Simulation summary

We ran HSE06 hybrid DFT on KTlPb₂S₃ (C2, no. 5) and found that its calculated electronic band gap is 1.79 eV.

When AgSO₄ (C2/c, no. 15) is calculated with HSE06 hybrid DFT, the max. atomic moment is 0.55 Bohr magnetons, the magnetisation μ_0M is 0.00 T and the min(E_non-FM) − E_FM is -1 meV per magnetic atom.

We ran r2SCAN meta-GGA on RuPdPt₇Pb (I4/mmm, no. 139) and found that its modulus of rigidity is 64 GPa and its modulus of elasticity is 175 GPa.

We ran HSE06 hybrid DFT on RbK₂AlO₃ (C2/m, no. 12) and found that its calculated direct band gap is 4.51 eV.

When NiBr2 (R-3m) is calculated with DFT (PBE), the net magnetic moment μ is 0.00 μ_B/atom.

We ran DFT (PBE) on full-Heusler Ni2HfSn (Fm-3m) and found that its average volume per atom is 15.5 Å³ per atom. As measured, it has a volume of 15.19 Å³/atom (diffraction).

When LiClO₄ (P4̄3m, no. 215) is calculated with HSE06 hybrid DFT, the calculated electronic band gap is 7.80 eV.

When MgBeGa₂Te₅ (P1, no. 1) is calculated with HSE06 hybrid DFT, the calculated direct band gap is 2.33 eV.

We ran HSE06 hybrid DFT on Be₅BCN₃ (P6̄m2, no. 187) and found that its calculated electronic band gap is 2.50 eV.

When Zr₉Ni₂P₄ (P4/mbm, no. 127) is calculated with r2SCAN meta-GGA, the ΔH_f is -1.07 eV atom⁻¹.

We ran HSE06 hybrid DFT on Cs₂KAuF₆ (P4/m, no. 83) and found that its calculated electronic band gap is 2.55 eV.

When Sr₂MnTeO₆ (I4/m, no. 87) is calculated with r2SCAN+U, the average volume per atom is 13.0 Å³ per atom.